DFT results

compound; space group; system; method; volume [Å³/atom]; observed
cubic ZrSrO3; Pm-3m, no. 221; at a pressure of 3 GPa; DFT-PBE; 14.3; ZrSrO3 (Pnma) at ambient pressure: volume 13.79 Å³/atom (diffraction)
cubic SnMnAg2; Fm-3m, no. 225; -; PET-OMat-S (machine-learned potential); 18.7; -
cubic HfS2; Fd-3m, no. 227; biaxial ε∥ = -2%, (111) plane; PET-MAD-S 1.6+D3(BJ) (machine-learned potential); 21.9; -
rock-salt BiY; -; -; RPBE; 32.6; -
In2GaAlSb4; Pmm2; -1% biaxial strain in the (001) plane; DFT-PBEsol; 31.3; -
tetragonal NbP; I41md, no. 109; uniaxially strained by +3% along [001]; DFT-PBEsol; 15.9; -
2H-WSe2; P63/mmc, no. 194; biaxial ε∥ = -1%, (0001) plane; rev-vdW-DF2; 20.6; unstrained WSe2 (P63/mmc): volume 20.15 Å³/atom (diffraction)
thortveitite-type Mg2As2O7; -; -; DFT-PBEsol; 11.9; volume 11.77 Å³/atom (diffraction)
trigonal GeSb4Te4; P-3m1, no. 164; -; rev-vdW-DF2; 31.1; -
cubic NbZrSrBaO6; F-43m, no. 216; biaxial ε∥ = -0.8%, (110) plane; DFT-PBEsol; 13.6; -
cubic Be2Ge; Fm-3m, no. 225; -; PET-OMAD-S (machine-learned potential); 12.7; -
layered perovskite Ti3La2Li2O10; -; biaxial ε∥ = +1.5%, (110) plane; DFT-PBEsol; 11.6; -
hexagonal Ti2P4S; P-6m2, no. 187; -; DFT (LDA); 20.6; -
monoclinic MoVTa2P4; Pm, no. 6; uniaxially strained by +2% along [010]; DFT-PBE; 15.4; -
trigonal ZnCdSSe; P3m1, no. 156; biaxial ε∥ = +2.4%, (0001) plane; DFT-PBE; 25.6; -
PtCuAl2; P-3m1; -; EAM (force field); 16.7; -
InAlN2; P3m1; -; PET-OMat-S (machine-learned potential); 13.3; -
B2 ZnTi; -; -; WC; 14.9; -
tetragonal NiCo3Si8; I4/mmm, no. 139; -; DFT-PBE; 13.0; -
HfZrO4; P-4m2; at 4 GPa; DFT-r2SCAN; 10.9; -
YTiO3; P63/mmc; -; MACE-MPA-0 (machine-learned potential); 12.9; YTiO3 (Pnma): volume 11.55 Å³/atom (293 K, diffraction)
trigonal Zn2HgSeTe2; P3m1, no. 156; biaxial ε∥ = +3%, (10-10) plane; Stillinger-Weber (force field); 29.1; -
tetragonal GaIn3P4; I422, no. 97; at a pressure of 0.5 GPa; PET-MAD-S 1.6 (machine-learned potential); 19.6; -
zinc-blende SnC; -; -; DFT-PBEsol; 15.9; -
monoclinic WTaTiN3; Pm, no. 6; at a pressure of 3 GPa; rev-vdW-DF2; 10.1; -
rhombohedral Sn2Ge5Si; R3m, no. 160; biaxial ε∥ = -3%, (0001) plane; GFN1-xTB (tight binding); 25.2; -
B2 ZrRu; Pm-3m; at 8 GPa; WC; 16.3; ZrRu (Pm-3m) at ambient pressure: volume 17.21 Å³/atom (diffraction)
trigonal HfSi3C2Ge2; P3m1, no. 156; -; PET-OMat-S (machine-learned potential); 17.2; -
trigonal Ni4Co3Ge4; P3m1, no. 156; -; MACE-MPA-0 (machine-learned potential); 12.4; -
trigonal Mo2Sn2SSe7; P3m1, no. 156; biaxial ε∥ = -1.6%, (11-20) plane; rev-vdW-DF2; 22.1; -
cubic InCu2Ag; F-43m, no. 216; at a pressure of 4 GPa; WC; 14.9; -
HfGeO4; P4/mmm; -; DFT-PBEsol; 9.9; HfGeO4 (I41/a): volume 10.34 Å³/atom (diffraction)